Simulation summary

Calculations on CdHgSeTe (space group R3m) with DFT-r2SCAN yield a lattice constant a of 4.510 Å, a unit cell dimension c of 22.01 Å, a crystallographic density Dx of 6.677 g/cm^3, a mean nearest-neighbour distance of 2.707 Å and a smallest interatomic separation of 2.647 Å.
Calculations on CrAl4 (space group I4/m) with SevenNet-l3i5 (machine-learned potential) (remark: doubtful: it relaxed to a cell whose proportions differ from the given one's by over 8%; without LO-TO splitting) yield a highest optical phonon frequency at Γ of 349 1/cm.
Calculations on Fe₂Pt₂Ni₅ (space group No. 12) with MACE-MPA-0 (machine-learned potential) yield a V/N of 12.4 Å³ per atom.
With DFT-r2SCAN, we obtain for Na substituting for Mg in MgPd3O6 (space group Cmmm) (1 in 4) a calculated gap between the highest occupied and lowest unoccupied levels of 0.000 eV.
Calculations on ordered Na₀.₅Li₀.₅MnCl₃ (space group No. 146) with DFT-PBEsol yield a calculated electronic band gap of 2.00 eV.
Calculations on PdPb₂ (space group No. 140) with DFT (LDA) yield an average DOS within approximately ±0.2 eV of the Fermi level of 0.503 states/eV per atom.
With DFT-PBEsol, we obtain for the (110) surface of Ba4SbS2 (space group Cmcm) (8.9 Å film) an ionisation energy of 1.79 eV.
Calculations on ordered ZrI₀.₅Cl₀.₅Br₂ (space group No. 38) with SevenNet-0 (machine-learned potential) (remark: doubtful: it includes the strain energy of another functional's geometry) yield an E_form of -1.49 eV/atom.
Calculations on HgCr₂Se₄ (space group No. 141) with r2SCAN-L yield an average DOS within approximately ±0.4 eV of the Fermi level of 0.133 states/eV per atom, an electron spin polarization in an energy window around EF of 65.21 % and a largest local spin magnetic moment μ_spin of 3.023 Bohr magnetons. In experiments on HgCr2Se4 (Fd-3m), the ordered moment is 3 μB (for Cr, 2 K, saturation magnetization per Cr ion).
With DFT-HSE06, we obtain for the neutral V_{Al} defect (site 2 of 2) in AlB₂N₃ (space group No. 6) (48-atom cell) (remark: doubtful) a calculated maximum gap around the Fermi energy of 2.018 eV.
Calculations on Nb3VS10 (space group Pm) with PET-MAD-S 1.6+D3(BJ) (machine-learned potential) yield a V/N of 26.7 Å³ per atom.
Calculations on YAgSnTe₃ (space group No. 11) with DFT-PBEsol yield a transverse acoustic velocity vT in polycrystalline form of 1.733 km s⁻¹ and a ΘD (elastic) of 187.6 K.
With SG4, we obtain for a neutral Pd vacancy (site 1 of 6) in Pd15AuIn4 (space group P4/mmm) (40-atom cell) an average DOS within approximately ±0.4 eV of the Fermi level of 0.816 states/eV per atom.
With DFT-r2SCAN, we obtain for the Ta_{Zr} defect (8-fold site) in Zr₄MnRh₃ (space group No. 123) (1 in 16) a lattice constant a of 3.268 Å, a unit cell dimension c of 12.83 Å, an avg. dopant–NN distance (8 neighbors) of 2.738 Å and a volumetric strain based on volume per atom of -0.590 %.
Calculations on the (001) surface of Mg4YPt2 (space group P42/mnm) (11.1 Å film) with DFT-r2SCAN yield a mean nearest-neighbour distance of 2.690 Å, a slab thickness d between the centres of the outermost atoms of 8.923 Å and a smallest interatomic separation of 2.598 Å.
Calculations on Pd₅Ag₃ (space group No. 69) with PET-MAD-S 1.6 (machine-learned potential) yield a V/N of 15.8 Å³ per atom.
With WC, we obtain for Pt₅NiGe₃ (space group No. 38) (remark: doubtful: it includes the strain energy of another functional's geometry) an E_form of -0.31 eV/atom.
With DFT-HSE06, we obtain for the AgCu₉(101) surface (space group No. 83) (12.2 Å film) an E_vac − EF of 4.21 eV.
With vdW-DF2, we obtain for the Ti₆Pb₂O(101̄0) surface (space group No. 164) (10.3 Å film) an average DOS within approximately ±0.2 eV of the Fermi level of 1.218 states/eV per atom.
Calculations on the AuCu₃Sn₂Bi₂(112̄0) surface (space group No. 156) (8.6 Å film) with DFT-r2SCAN yield an E_vac − EF of 4.46 eV.
With DFT-r2SCAN, we obtain for a neutral S vacancy (site 3 of 3) in Zn6S3Se2Te (space group P3m1) (36-atom cell, from the pure elements) a formation enthalpy of 4.12 eV.
Calculations on Hf₂CrN₃ (space group No. 71) with DFT-PBEsol yield an E_form of -1.41 eV/atom.
Calculations on the Mg₃Au₂In(101) surface (space group No. 123) (12.5 Å film) with PET-MAD-S 1.6 (machine-learned potential) yield a γ_surf of 0.97 J m⁻².
Calculations on NiPtAg₄Cu₁₀ (space group No. 6) with EAM (force field) yield a transverse acoustic velocity vT in polycrystalline form of 1.756 km s⁻¹ and a ΘD (elastic) of 247.8 K.
Calculations on Sn₄PtS₃Se₇ (space group No. 8) with r2SCAN+rVV10 yield an E_form of -0.48 eV/atom.
Calculations on the Al_{Si} defect (site 4 of 9) in Sn₂GeSi₉ (space group No. 25) (1 in 36) with LAK (remark: doubtful: it includes the strain energy of another functional's geometry) yield an energy of substitution of 0.64 eV.
With optB88-vdW, we obtain for the neutral V_{Rh} defect (11-fold site) in ScRh₆As₄ (space group No. 187) (33-atom cell, from the pure elements) (remark: doubtful: it includes the strain energy of another functional's geometry) a formation enthalpy of 0.47 eV.
With DFT-r2SCAN, we obtain for Te (space group No. 19) a V/N of 39.4 Å³ per atom. As measured, Te (P3221) has a volume of 33.77 Å³/atom (diffraction).
Calculations on Cs3K3TeS2Se3 (space group R3) with SevenNet-0 (machine-learned potential) yield a K0 of 13 GPa.
Calculations on V substituting for Zr in Ba2ZrPdO6 (space group Fm-3m) (1 in 4) with DFT-HSE06 yield a calculated maximum gap around the Fermi energy of 0.826 eV and a calculated gap between the highest occupied and lowest unoccupied levels of 0.000 eV.
Calculations on the Zr_{Y} defect (6-fold site) in Y₇FeI₁₂ (space group No. 148) (1 in 14) with r2SCAN0 (remark: doubtful) yield a calculated maximum gap around the Fermi energy of 0.653 eV.
With DFT-PBEsol, we obtain for GeCr₂VS₆ (space group No. 146) a magnetic moment per atom of 0.72 μB per atom.